crystal & space group & case & observed & theory & remark & result \\
\hline
tetragonal YCu2Ge2 & I4/mmm & - & - & GGA-PBEsol & - & ρph(300 K) in the ab plane 12.83 uOhm cm; phonon-limited electrical resistivity ρc at 300 K 12.79 uOhm cm; total EPC strength λ 0.262; electron mean free path (EMFP) at 300 K 14.08 nm \\
monoclinic Si2C3 & C2/m & - & - & GGA-PBEsol & - & bulk modulus K 211 GPa \\
rhombohedral Mg6CdO7 & R-3m & - & - & GGA-PBEsol & - & average electron effective mass 0.54 m_e \\
monoclinic ZnCd2HgSe4 & Cm & - & - & r2SCAN+SOC & - & hole conductivity effective mass (directional harmonic mean) 0.174 m_e; excess enthalpy over a mechanical mixture of Cm CdHgSe2 and Cm ZnCdSe2 5.938 meV/atom \\
MgTiRhTl & F-43m & - & - & GGA-PBEsol & - & calculated Eg (direct) 1.057 eV \\
tetragonal MnPd2Pt & P4/mmm & - & - & HSE & without LO-TO splitting & highest-frequency Γ mode without LO–TO splitting 217 1/cm \\
TaMoZn4 & F-43m & - & - & rMS-RPBEl & - & DOS within ~0.2 eV of EF 0.408 states/eV per atom \\
hexagonal CdS & - & +1% uniaxial strain along [0001] & CdS (F-43m): highest zone-centre phonon = 246 cm⁻¹ (film, 4.1 nm, 100 K, in situ resonant Raman) & r2SCAN+D3(BJ)-ATM & without LO-TO splitting & highest-frequency Γ mode without LO–TO splitting 299 1/cm \\
orthorhombic Ir2AsPO8 & Imm2 & - & - & vdW-DF-cx & doubtful: the cell isn't fully relaxed & DOS within ~0.4 eV of EF 0.409 states/eV per atom; spin polarization near the Fermi level 0.05 %; maximum atom-resolved spin moment 0.337 μ_B \\
rhombohedral BaRh2Sb & R-3m & - & - & r²SCAN & - & volume per atom 25 Å³ per atom \\
IrN2 & P21/c & -2.4% biaxial strain in the (010) plane & - & HSE & - & volume per atom 9 Å³ per atom \\
cubic RhNiCu2 & Fm-3m & - & - & r²SCAN & - & volume per atom 12 Å³ per atom \\